First-principles data

Task: estimate the MACE-MPA-0 (machine-learned potential) result for Sr₄Ga₂PN [Amm2] (remark: without LO-TO splitting).
Answer: highest zone-center phonon 329 cm⁻¹

Task: estimate the DFT-PBEsol result for TiSiC₂ [P6₃mc] (ε_biax = -1% in the (0001) plane) (remark: without LO-TO splitting).
Answer: highest zone-center phonon 798 cm⁻¹

Q: What does DFT-PBEsol give for Ba₂ZnN₂ [I4/mmm] (ε_biax = -3% in the (100) plane) (remark: without LO-TO splitting)?
A: The highest zone-center phonon is 679 cm⁻¹.

Task: estimate the DFT-PBE result for ordered Mg₀.₂₅Cd₀.₇₅Te [Amm2] (remark: without LO-TO splitting).
Answer: highest zone-center phonon 240 cm⁻¹

Q: What does PBE+D3(BJ) give for gamma-InSe [R3m] (+2.25% uniaxial strain along [11-20]) (remark: without LO-TO splitting)?
A: The highest zone-center phonon is 219 cm⁻¹.
When unstrained InSe (γ (3R), R3m) is measured, the highest zone-centre phonon is 225 cm⁻¹ (single crystal, A1 nonpolar mode, Raman scattering).

Task: estimate the DFT (LDA) result for wurtzite SiGe [P63mc] (-2.4% uniaxial strain along [0001]) (remark: without LO-TO splitting).
Answer: highest zone-center phonon 426 cm⁻¹
Experimentally, Si0.5Ge0.5 (diamond-type random alloy, Fd-3m) has a highest zone-centre phonon of 490 cm⁻¹ (film, 300 K, Raman scattering).

Task: estimate the MACE-MPA-0+D3(BJ) (machine-learned potential) result for cubic BSb (remark: without LO-TO splitting).
Answer: highest zone-center phonon 462 cm⁻¹

Q: What does DFT-PBEsol give for MgZrAgTl [F4̄3m] (remark: without LO-TO splitting)?
A: The highest zone-center phonon is 236 cm⁻¹.

Task: estimate the PET-OMat-S (machine-learned potential) result for SrH₂ [Fm3̄m] (remark: without LO-TO splitting).
Answer: highest zone-center phonon 850 cm⁻¹

Q: What does DFT-PBEsol give for ordered Ge₀.₂₅Si₀.₇₅ [P4̄m2] (ε_biax = -1% in the (100) plane) (remark: without LO-TO splitting)?
A: The highest zone-center phonon is 499 cm⁻¹.
In the lab, Ge0.25Si0.75 (diamond-type random alloy, Fd-3m) shows a highest zone-centre phonon of 502 cm⁻¹ (film, 300 K, Raman scattering).

Q: What does DFT-PBE give for diamond (C) (+4.5% uniaxial strain parallel to [001]) (remark: without LO-TO splitting)?
A: The highest zone-center phonon is 1253 cm⁻¹.
When unstrained C (diamond, Fd-3m) is measured, the highest zone-centre phonon is 1332 cm⁻¹ (single crystal, Raman).

Q: What does CHGNet 0.3.0 (machine-learned potential) give for δ′-LiAl₃ [Pm3̄m] (+2.25% shear deformation between [001] and [110]) (remark: without LO-TO splitting)?
A: The highest zone-center phonon is 349 cm⁻¹.

Task: estimate the Stillinger-Weber (force field) result for CdHgSSe [P3m1] (remark: without LO-TO splitting).
Answer: highest zone-center phonon 357 cm⁻¹

Task: estimate the DFT-PBE result for Al₄SbPAs₂ [Pm] (remark: without LO-TO splitting).
Answer: highest zone-center phonon 394 cm⁻¹

Task: estimate the MACE-MPA-0 (machine-learned potential) result for a sheet of ScSbSe2Te (+0.5% biaxial strain in its plane) (remark: without LO-TO splitting).
Answer: highest zone-center phonon 267 cm⁻¹

Q: What does PET-MAD-S 1.6 (machine-learned potential) give for ordered Cd₀.₅Zn₀.₅Cl₂ [I4̄] (remark: without LO-TO splitting)?
A: The highest zone-center phonon is 290 cm⁻¹.

Task: estimate the DFT-PBEsol result for cubic perovskite SnHfO₃ (remark: without LO-TO splitting).
Answer: highest zone-center phonon 595 cm⁻¹

Task: estimate the GFN1-xTB (tight binding) result for CaF2-type NiSi₂ (-2.4% uniaxial strain parallel to [001]) (remark: without LO-TO splitting).
Answer: highest zone-center phonon 226 cm⁻¹

Q: What does revPBE+D3(BJ) give for CuPt-ordered InGaSb2 [R3m] (remark: without LO-TO splitting)?
A: The highest zone-center phonon is 215 cm⁻¹.

Q: What does DFT-PBEsol give for NaLaZr₂O₆ [Imm2] (ε_biax = +3.6% in the (001) plane) (remark: without LO-TO splitting)?
A: The highest zone-center phonon is 748 cm⁻¹.

Q: What does PET-MAD-S 1.6 (machine-learned potential) give for Cd₂Hg₅Se₇ [R3m] (remark: without LO-TO splitting)?
A: The highest zone-center phonon is 186 cm⁻¹.

Task: estimate the CHGNet 0.3.0 (machine-learned potential) result for a freestanding sheet of ZnPbCl₆ (remark: without LO-TO splitting).
Answer: highest zone-center phonon 243 cm⁻¹

Task: estimate the DFT-r2SCAN result for spinel Y2CdS4 [Fd-3m] (+3% biaxial strain in the (001) plane) (remark: without LO-TO splitting).
Answer: highest zone-center phonon 323 cm⁻¹

Task: estimate the DFT-PBEsol result for Cs2PbO3 [Cmc21] (remark: without LO-TO splitting).
Answer: highest zone-center phonon 566 cm⁻¹